Compound; Symmetry; Case; measured; Functional; Result
PdPtGeSi; Pm; at 10 GPa; -; DFT-PBE; "longest distance from Pt to its first shell of neighbours 3.024 Å; change in volume -5.809 %"
wurtzite ZnO; P63mc; -; formation enthalpy -348 kJ/mol, or -1.8 eV/atom (hexagonal, 293 K); DFT (LDA); formation energy -1.78 eV/atom
Pd3In; Pm-3m; -; -; DFT-PBEsol; bulk modulus 173 GPa
MgCdZnO3; Imm2; -; -; DFT-PBE; "transverse speed of sound in a polycrystal 2.538 km/s; elastic Debye temperature 355.7 K"
ordered Ga0.5Al0.5Bi; P-4m2; -1% uniaxial strain along [001]; -; PET-OMat-S+D3(BJ) (machine-learned potential); volume 32.2 Å³/atom
RuNi; Pm-3m; -; -; PET-OMat-S (machine-learned potential); energy relative to the P3m1 structure 122.3 meV/atom
InGa3Al2N6; P3m1; -2.25% biaxial strain in the (0001) plane, other dimensions held; -; HSE06@PBE; theoretical band gap 2.21 eV
zinc-blende GaN; -; -; "Knoop hardness 1830 kgf/mm² (zincblende); GaN (P63mc): longitudinal speed of sound 7.8 km/s (from the single-crystal elastic constants), transverse speed of sound 4.444 km/s (single crystal, average of measured single-crystal elastic constants), Debye temperature 653 K (single crystal, from elastic constants, average of measured single-crystal elastic constants)"; SevenNet-0 (machine-learned potential); "Vickers hardness (empirical estimate) 12.84 GPa; longitudinal speed of sound in a polycrystal 7.081 km/s; transverse speed of sound in a polycrystal 3.790 km/s; elastic Debye temperature 554.5 K"
Ir3Pd; Pm-3m; -; -; DFT (r2SCAN); "density of states within about 0.2 eV of the Fermi level 1.573 states/eV per atom; mean Fermi velocity 3.735 10⁵ m/s; shear modulus (Hill average) 149.7 GPa; Young's modulus (Hill average) 389.4 GPa; elastic constant C11 480.0 GPa; elastic constant C12 247.4 GPa"
anatase-type ZrO2; I41/amd; -; ZrO2 (P21/c): volume 11.73 Å³/atom (298 K, diffraction); PET-OMAD-S+D3(BJ) (machine-learned potential); volume 14.0 Å³/atom
ordered W0.5Mo0.5O3; -; two-dimensional crystal; -; HSE03; theoretical band gap 2.11 eV
BaPbHf2O6; Pmm2; -; -; SevenNet-0 (machine-learned potential); formation energy -3.01 eV/atom